Crystal & Symmetry & System & Method & Remark & Result & observed \\
\hline
In3GaSc2N6 & Cm & - & PBEsol & - & directional harmonic mean hole mass ⟨1/m$_h$*⟩⁻¹ 0.978 m_e & - \\
Al1 As1 Ga2 P2 & P3m1, no. 156 & (11-20) surface plane, 7.9 Å film & PBE+D3(BJ) & - & electron affinity χ 4.18 eV & - \\
tantalum digermanide & Fddd, no. 70 & (001) surface plane, 6.7 Å film & PBE & doubtful: it includes the strain energy of another functional's geometry & specific surface energy 1.62 J/m2 & - \\
Sc3Ga2AlN6 & Cm & - & PBEsol & - & cell volume per atom 12.4 Å^3/atom & - \\
Ti2SeS & P-6m2 & - & PET-OMat-S (machine-learned potential) & - & cell volume per atom 16.0 Å^3/atom & - \\
Ge3 Pd2 Pt2 Si1 & I4mm, no. 107 & - & PW91 & doubtful: it includes the strain energy of another functional's geometry & ΔE$_{mix}$ vs. I4mm Pd$_4$SiGe$_3$ and I4mm Pt$_4$SiGe$_3$ 3.501 meV atom⁻¹ & - \\
TaW2N3 & P31c & neutral W vacancy (site 1 of 2), 36-atom cell & PBE & - & average DOS within approximately ±0.4 eV of the Fermi level 0.337 states/eV per atom & - \\
C1 Ge1 Si2 & Pmn2$_1$, no. 31 & (100) surface plane, 10.1 Å film & PBEsol & - & mean nearest-neighbour (NN) spacing 1.996 Å; extent of the slab's atomic coordinates along the surface normal 9.678 Å; minimum interatomic distance 1.804 Å & - \\
CdSiNSb & P3m1 & (11-20) surface, 3.9 Å film & HSE06 & - & E$_{vac}$ − E$_{VBM}$ 5.46 eV & - \\
spinel hafnium(IV) nitride & - & - & PET-OMat-S (machine-learned potential) & - & cell volume per atom 13.3 Å^3/atom & Hf3N4 (I-43d): volume = 10.75 Å³/atom (diffraction) \\
Al3GaTe2Se2 & P3m1 & - & PET-OMat-S+D3(BJ) (machine-learned potential) & - & VRH shear modulus G 16.53 GPa; Hill-averaged Young's modulus 41.31 GPa; frequency of the highest optical mode at Γ in the computed cell 436.2 1/cm; ΔE$_{mix}$ vs. P-6m2 Ga$_2$TeSe and P-6m2 Al$_2$TeSe -17.64 meV atom⁻¹ & - \\
Ir1 Pd3 & P-3m1, no. 164 & - & PET-OMat-S (machine-learned potential) & - & bulk modulus K 195 GPa & - \\
hcp gold & - & (10-10) surface plane, 20.2 Å film & PBE+D3(BJ) & - & average DOS within approximately ±0.4 eV of the Fermi level 0.320 states/eV per atom & - \\
TiSiC2 & P3m1 & (11-20) surface, 6.4 Å film & vdW-DF-C09 & - & electron affinity χ 3.33 eV & - \\
Mg3 O4 Zn1 & P4/mmm, no. 123 & (110) surface plane, 10.6 Å film & PBEsol & - & E$_{vac}$ − E$_{VBM}$ 4.82 eV & - \\
tetragonal germania & - & (001) surface plane, 7.2 Å film & HSE06 & - & E$_{vac}$ − E$_{VBM}$ 8.35 eV & - \\
Co2 Si2 Zr1 & I4/mmm, no. 139 & - & PBEsol & - & a-axis length 3.702 Å; lattice parameter c 9.582 Å; calculated density 6.707 g/cm³; mean nearest-neighbour (NN) spacing 2.349 Å; minimum interatomic distance 2.219 Å & - \\
S1 Se1 Ti1 & P3m1, no. 156 & - & PBE+D3(BJ) & - & cell volume per atom 19.3 Å^3/atom & - \\
Al2 Ni1 & I4/mmm, no. 139 & neutral carbon in an interstitial position, 27-atom cell, Ni-rich & LDA & doubtful: it includes the strain energy of another functional's geometry & defect formation energy 3.33 eV & - \\
Mn1 Si4 V1 & C2/m, no. 12 & (100) surface plane, 15.1 Å film & MACE-MPA-0 (machine-learned potential) & - & specific surface energy 1.52 J/m2 & - \\
Cd1 Hg4 Te5 & Cm, no. 8 & - & PBEsol & - & a-axis length 7.978 Å; cell parameter along the b axis 4.608 Å; lattice parameter c 18.99 Å & - \\
Hf3 O8 V1 & C2/m, no. 12 & - & PET-OMat-S (machine-learned potential) & - & Θ$_D$ (elastic) 510.5 K & - \\
Al1 As4 Ga3 & P1, no. 1 & neutral aluminum monovacancy, under +1% of biaxial strain in the (001) plane ({311} on the underlying cubic axes), 32-atom cell, from the pure elements & PBEsol & - & defect formation energy 3.70 eV & - \\
As2 B3 Sb1 & Imm2, no. 44 & (100) surface plane, 3.5 Å film & LDA & - & computed E$_{gap}$ 0.94 eV & - \\